Computed values

Janus SnSSe [P3m1] was studied in HSE06@PBE, where its calculated band gap equals 1.40 eV. When SnSSe (alloy, P-3m1) is measured, the band gap is 1.59 eV (nanostructure, diffuse reflectance). Within GGA-PBE, MgZnO2 [R-3m] is found to have a calculated band gap of 2.44 eV. Experimentally, MgZnO2 (alloy, P63mc) has a band gap of 4.5 eV (film). The (001) surface of B33 ZrNi [Cmcm] (10.2 Å film) was studied in revPBE, where its calculated band gap equals 0.00 eV. Experiment gives bulk ZrNi (CrB type, Cmcm) a band gap of 0 eV (a metal, no gap). Within MS2, Pb5SnSe6 [C2/m] (remark: doubtful: so small a gap may close between the k-points) is found to have a calculated band gap of 0.04 eV. A free-standing 2D crystal of HfPt3S3Te3Se2 was studied in GGA-PBE, where its calculated band gap equals 0.00 eV. Sb2S3 [Pnma] was studied in PBE+D3(BJ), where its calculated band gap equals 1.20 eV. In experiments on it, the band gap is 1.7 eV (0 K). Within r²SCAN, the (10-10) surface of R8 Ge (d_slab = 3.6 Å, hydrogen termination) is found to have a calculated band gap of 2.38 eV. CaMg2CdN2I2 [Cmm2] was studied in HSE06@PBE, where its calculated band gap equals 1.86 eV. Within GGA-PBEsol, ZnCdAl4O8 [F-43m] is found to have a calculated band gap of 3.19 eV. The (100) surface of WMoN [I-4m2] (4.2 Å thick film) was studied in rSCAN, where its calculated band gap equals 0.00 eV. SiO2 [P6222] was studied in HSE06, where its calculated band gap equals 7.42 eV. Measurements on SiO2 (amorphous, fused silica) find a band gap of 8.9 eV. A free-standing 2D crystal of 1T-HfS2 [P-3m1] (2-layer) was studied in HSE06@PBE, where its calculated band gap equals 2.05 eV. Measurements on bulk HfS2 (P-3m1) find a band gap of 1.96 eV. A free-standing 2D crystal of HfZrS4 [C2/m] (2-layer) was studied in LDA, where its calculated band gap equals 0.91 eV. Within HSE03, DyNbO4 [P2/c] is found to have a calculated band gap of 4.66 eV. Measurements on DyNbO4 (monoclinic fergusonite, C2/c) find a band gap of 4.9 eV (powder, 300 K, diffuse reflectance). Within GGA-PBEsol, the (11-20) surface of ThPb [R-3m] (5.2 Å thick film) is found to have a calculated band gap of 0.00 eV. The (110) surface of CdSe [Fm-3m] (12.0 Å thick film) was studied in RPBE, where its calculated band gap equals 0.00 eV. In experiments on bulk CdSe (hexagonal (α)), the band gap is 1.7 eV (direct).